Simulation summary

1. rhombohedral Bi2Se3 in R-3m, -1.5% uniaxial strain along [0001]: r2SCAN+D3(BJ) mean atomic volume 28.7 Å^3/atom [measured: unstrained Bi2Se3 (R-3m): volume 28.38 Å³/atom (diffraction)]
2. WCd₃N₄ in I4̄2m, tetragonal: r2SCAN mean atomic volume 15.4 Å^3/atom
3. Ti2W in I4/mmm, +1.5% biaxial strain in the (001) plane: r2SCAN+SOC mean atomic volume 16.7 Å^3/atom
4. Hf₅BN₄ in I4/m, tetragonal: HSE06 mean atomic volume 12.0 Å^3/atom
5. Sr₃S₂Te in P3̄m1, trigonal: PBEsol mean atomic volume 29.5 Å^3/atom
6. Rb₄CsICl₄ in Imm2, orthorhombic: r2SCAN mean atomic volume 40.5 Å^3/atom
7. Ga4Al2N4SbP in Cm: PBEsol mean atomic volume 14.5 Å^3/atom
8. PbCa₃S₄ in P4/mmm, tetragonal, pressure: 8 GPa: PET-OMAD-S (machine-learned potential) mean atomic volume 20.9 Å^3/atom
9. β′-Cu₄Ti: PET-MAD-S 1.6 (machine-learned potential) mean atomic volume 12.3 Å^3/atom
10. Rb₂FCl in R3̄m, rhombohedral: LDA mean atomic volume 25.6 Å^3/atom
11. RuO₄ in I4̄2m, tetragonal, pressure: 6 GPa: PET-OMat-S+D3(BJ) (machine-learned potential) mean atomic volume 12.6 Å^3/atom
12. BaAlAu2Zn in I-4m2: r2SCAN mean atomic volume 23.1 Å^3/atom
13. Sn2GePb5 in Cmm2: rev-vdW-DF2 mean atomic volume 38.4 Å^3/atom
14. pyrochlore V₂Lu₂O₇ in Fd3̄m, cubic, pressure: 6 GPa: HSE06 mean atomic volume 10.7 Å^3/atom
15. BSiPN4 in R3: r2SCAN mean atomic volume 11.7 Å^3/atom
16. Al₂CuCo₃ in P4mm, tetragonal, +1.5% isotropic strain within the (001) plane: MACE-MPA-0 (machine-learned potential) mean atomic volume 11.8 Å^3/atom
17. CdPb2HgSTe3 in Pm: PET-OMAD-S (machine-learned potential) mean atomic volume 35.5 Å^3/atom
18. Al₃CuAg₂ in Cmmm, orthorhombic: HSE06 mean atomic volume 15.8 Å^3/atom
19. Zn₂Pt₃Mo in P4/mmm, tetragonal: PBEsol mean atomic volume 14.3 Å^3/atom
20. rock salt SrO in Fm3̄m, cubic: r2SCAN mean atomic volume 17.2 Å^3/atom [measured: volume 17.18 Å³/atom (diffraction)]
21. HgAg₂Se₄ in I4₁/a, tetragonal: optB88-vdW mean atomic volume 24.4 Å^3/atom
22. Ta₃Nb₂ in C2/m, monoclinic: PET-OMat-S (machine-learned potential) mean atomic volume 18.3 Å^3/atom
23. In₂NbTi₃ in P4/mmm, tetragonal, pressure: 10 GPa: HISS+SOC mean atomic volume 17.1 Å^3/atom
24. AlGa3O4F4 in P-6m2: PBEsol mean atomic volume 11.4 Å^3/atom